As measured, WSSe (alloy, P63/mmc) has an optical gap of 1.77 eV (1 layer, micro-photoluminescence peak). Within DFT (LDA), a 2D sheet of monoclinic WSSe in Cm, no. 8 (thickness of 2 layers) is found to have a calculated E_g (direct) of 1.681 eV.
monoclinic Hf2ZrS6 in C2/m, no. 12 was studied in PBE+D3(BJ), where its a equals 13.08 Å, its length of lattice vector b equals 3.610 Å, its c-axis lattice parameter equals 8.488 Å, its mass density equals 5.471 g/cm^3, its average nearest-neighbor distance ⟨d_NN⟩ equals 2.537 Å and its conventional unit-cell parameter β equals 104.0 °.
A 2D sheet of rhombohedral ZnSiCS in R3m, no. 160 (thickness of 2 layers) was studied in PBE+D3(BJ), where its near-Fermi-level density of states (DOS, window half-width ≈ 0.2 eV) equals 0.228 states/eV per atom.
Within DFT-PBE, Sc substituting for Ti in Ti2CoNiSi8 in Cmmm (1 in 4) is found to have a substitution energy of 0.19 eV.